Computed values

compound & symmetry & system & functional & volume [Å³/atom] & experimental value \\
\hline
Se & P3₁21, No. 152 & biaxially strained by +2.4% in the (0001) plane & revPBE+D3(BJ) & 23.9 & unstrained Se (P3121): volume 27.26 Å³/atom (diffraction) \\
LiRh & P-6m2 & -3% biaxial strain in the (0001) plane & DFT-LDA & 12.0 & - \\
Cd1 Cr7 O12 & Im3̄, No. 204 & - & PBE+U & 10.4 & - \\
Co1 I1 Ni1 P1 & P3m1, No. 156 & - & DFT-LDA & 18.6 & - \\
Br1 Cl3 Li4 & Cmmm, No. 65 & -1% [100] uniaxial strain & PET-OMAD-S (machine-learned potential) & 17.1 & - \\
Se5 Sn1 Zn4 & I4/mmm, No. 139 & - & DFT (PBEsol) & 20.0 & - \\
Mn6PtNi5 & P2/m & -2.4% biaxial strain in the (010) plane & DFT (PBE) & 12.9 & - \\
AuBiTe4 & P2/m & - & DFT (PBEsol) & 29.9 & - \\
face-centered cubic Au & - & P = 4 GPa & PW91 & 17.7 & Au (Fm-3m) at ambient pressure: volume 16.88 Å³/atom (293 K, diffraction) \\
Se4 Ta1 & P4/mcc, No. 124 & - & r2SCAN meta-GGA & 22.9 & - \\
Ba1 Cr2 O14 P4 & P1̄, No. 2 & - & PBE+U & 13.8 & - \\
Ga1 P1 Ta1 & P6̄2m, No. 189 & +1.5% [0001] uniaxial strain & DFT (PBEsol) & 15.5 & - \\
Nb5 Si3 & P6₃/mcm, No. 193 & biaxially strained by -3% in the (112̄0) plane & DFT (PBE) & 15.8 & unstrained Nb5 Si3 (I4/mcm): volume 15.91 Å³/atom (diffraction) \\
TiTa3NbC5 & R3m & -2% uniaxial strain along [0001] & DFT (PBEsol) & 10.7 & - \\
S1 Se2 Te3 Zn6 & P3m1, No. 156 & - & DFT (PBEsol) & 24.6 & - \\
Nb2 Se7 Te1 W2 & Cm, No. 8 & - & GFN1-xTB (tight binding) & 18.2 & - \\
As4 B1 In3 & Pm, No. 6 & - & DFT (PBE) & 25.1 & - \\
Mo5 W1 & P4/mmm, No. 123 & -2.4% [001] uniaxial strain & MACE-MPA-0 (machine-learned potential) & 15.6 & - \\
Ge1 Pt2 Si1 & Pmc2₁, No. 26 & -4.5% [010] uniaxial strain & PET-OMat-S (machine-learned potential) & 15.9 & - \\
NaLiH2 & P4/mmm & +1% biaxial strain in the (001) plane & PET-OMAD-S+D3(BJ) (machine-learned potential) & 10.4 & - \\
Al6 Ba2 Fe1 O12 & R3̄, No. 148 & - & PBE+U & 15.0 & - \\
Al2 Ga4 P5 Sb1 & Cm, No. 8 & biaxially strained by -1.6% in the (010) plane & DFT (PBEsol) & 21.0 & - \\
Ba2 O6 Sn1 Ti1 & Fm3̄m, No. 225 & - & MACE-MPA-0 (machine-learned potential) & 13.8 & - \\
Al1 B5 N4 P2 & Amm2, No. 38 & - & r2SCAN+D3(BJ) & 11.9 & - \\